According to rigid-ion Morse (force field), ilmenite-type magnesium metagermanate in R-3, No. 148 has a bulk modulus of 188 GPa. In the lab, it shows a bulk modulus of 187 GPa (ilmenite structure, isothermal, pressure derivative assumed 4, static compression).
According to PW91, Hf2O8TiW in Pm, No. 6 (biaxially strained by -2.4% in the (001) plane) has a net magnetic moment of 0.04 μB per atom.
According to DFT-LDA, Li4AgF5 in R-3m (+3% biaxial strain in the (0001) plane) has a volume of 9.0 Å³ per atom.
According to rigid-ion Morse (force field), GeO6Ti2 in C2, No. 5 (remark: doubtful; without LO-TO splitting) has a highest zone-center phonon frequency of 1006 cm⁻¹.
According to r2SCAN+rVV10, CdCl2-type NiCl2 in R-3m has a largest spin moment on one atom of 1.563 μB. As measured, NiCl2 (R-3m) has an ordered moment of 2.11 μB (for Ni).
At the DFT (PBEsol) level, CaSiSr in Pnma, No. 62 shows a volume of 29.3 Å³ per atom. In the lab, it shows a volume of 30.63 Å³/atom (diffraction).
At the revTPSS level, a nanosheet of GaInS2 (remark: doubtful) shows an ionization potential of 6.60 eV.
At the DFT (PBEsol) level, Si4TiZr in Amm2, No. 38 shows a density of 4.590 g/cm³, a mean distance to the nearest neighbour of 2.529 Å, a lattice constant a of 3.609 Å, a lattice constant b of 3.596 Å and a mean distance from the Zr site to its 10 nearest neighbours of 2.780 Å.
According to WC, SiSn in P6_3mc, No. 186 (remark: doubtful: the gap is so narrow that the bands may be crossed or inverted) has a theoretical smallest direct gap of 0.115 eV.
According to rigid-ion Morse (force field), GeMg2O6Zr in R3, No. 146 has an elastic constant C44 of 57.35 GPa, a Poisson's ratio (Hill average) of 0.297, a longitudinal speed of sound in a polycrystal of 7.506 km/s, a transverse speed of sound in a polycrystal of 4.036 km/s and an elastic Debye temperature of 605.5 K.
At the DFT (PBE) level, BiCu4In in P-6m2, No. 187 (pressure: 4 GPa) shows a volume of 16.5 Å³ per atom.
According to HSE06@PBE, NaBeAs in F-43m has a theoretical band gap of 2.29 eV.
At the vdW-DF-cx level, PtAsCu6 in Fm-3m shows a density of states at the Fermi level of 0.357 states/eV per atom.
At the PET-OMAD-S (machine-learned potential) level, wurtzite indium arsenide (-2% uniaxial strain parallel to [1-100]) shows a volume of 28.0 Å³ per atom. As measured, unstrained InAs (F-43m) has a volume of 27.79 Å³/atom (diffraction).
At the WC level, PbS2Sn in P4/mmm, No. 123 shows a theoretical band gap of 0.00 eV. Measurements on PbS2Sn (Pnma) find an optical gap of 1.05 eV.
At the DFT (PBEsol) level, Si7Sn in R3, No. 146 (pressure: 3 GPa) shows a lowest optical phonon at the zone centre (negative if imaginary) of 51.32 cm⁻¹.
At the DFT (PBEsol) level, aluminum tantalate in P-4m2, No. 115 (pressure: 4.5 GPa) shows a lattice constant a of 3.369 Å, a lattice constant c of 5.051 Å, a density of 7.878 g/cm³, a mean distance to the nearest neighbour of 1.905 Å, a shortest distance from O to its first shell of neighbours of 1.902 Å and a longest distance from O to its first shell of neighbours of 1.907 Å. In the lab, AlTaO4 (alumotantite, Pbcn) at ambient pressure shows a density of 7.47 g/cm³.
According to AM05, NiRuSi4 in R-3m, No. 166 (pressure: 3 GPa) has a volume of 13.6 Å³ per atom.
According to HSE06@PBE, AlGaIn2O6 in Cm, No. 8 (biaxially strained by +1.6% in the (001) plane) has a theoretical smallest direct gap of 3.387 eV.
At the PBE+U level, Fe2NbO8Ta in Imm2, No. 44 shows a lattice constant a of 6.708 Å, a lattice constant b of 6.711 Å and a lattice constant c of 6.140 Å.
At the DFT (PBEsol) level, HfSnS4 in P-4m2 (on the lattice of HfTiS4) (remark: doubtful) shows a density of states within about 0.2 eV of the Fermi level of 0.113 states/eV per atom.
According to DFT (PBE), AlN3ScY in P3m1, No. 156 has a hole mass (harmonic mean over directions) of 0.423 m_e, a shear modulus (Hill average) of 109.7 GPa, a Young's modulus (Hill average) of 276.0 GPa, an elastic constant C11 of 348.3 GPa and an elastic constant C12 of 126.7 GPa.
According to DFT-LDA, Co in Fm-3m (spins alternating (111) planes) (remark: doubtful: it includes the strain energy of another functional's geometry) has an energy relative to the ferromagnetic start of 39.63 meV per Co atom.
According to DFT-LDA, TiMoS2Se2 in P3m1 (+3% biaxial strain in the (0001) plane) has a theoretical band gap of 0.00 eV.
According to DFT (PBE), Co4CuP8Y4 in Amm2, No. 38 has a volume of 15.9 Å³ per atom.
At the PBE+D4 level, CuCl2 in R-3m shows a volume of 19.7 Å³ per atom. Experiment gives CuCl2 (C2/m) a volume of 21.92 Å³/atom (diffraction).
At the DFT (PBEsol) level, rhombohedral antimony in R-3m, No. 166 (biaxially strained by +1% in the (0001) plane) shows a lattice constant a of 4.370 Å, a lattice constant c of 10.94 Å, a density of 6.705 g/cm³, a mean distance to the nearest neighbour of 2.943 Å, a shortest distance from Sb to its first shell of neighbours of 2.943 Å and a longest distance from Sb to its first shell of neighbours of 3.302 Å. In experiments on unstrained Sb (R-3m), the density is 6691 kg/m³ (293 K). In experiments on unstrained Sb (trigonal, R-3m), a = 4.307, c = 11.273 Å.
At the DFT (PBE) level, BaPbSr2Hf4O12 in I4/mmm shows a lattice constant a of 5.894 Å, a lattice constant c of 16.68 Å, a density of 8.174 g/cm³, a mean distance to the nearest neighbour of 2.246 Å, a shortest distance from Hf to its first shell of neighbours of 2.065 Å and a longest distance from Hf to its first shell of neighbours of 2.104 Å.
At the PET-MAD-S 1.6 (machine-learned potential) level, YGaN2 in R-3m shows a shear modulus (Hill average) of 60.11 GPa, a Young's modulus (Hill average) of 162.6 GPa, an elastic constant C11 of 327.2 GPa, an elastic constant C12 of 138.6 GPa, an elastic constant C13 of 94.20 GPa and an elastic constant C33 of 351.0 GPa.
According to GW (G₀W₀@PBE), Al2SeTe in R3m, No. 160 has a theoretical band gap of 1.57 eV.
According to hybrid DFT (HSE06), alpha-magnesium hydride has a theoretical smallest direct gap of 5.783 eV.
According to DFT (r2SCAN), AgO6SbTi2 in R3, No. 146 (biaxially strained by -1.5% in the (0001) plane) has a theoretical band gap of 2.55 eV.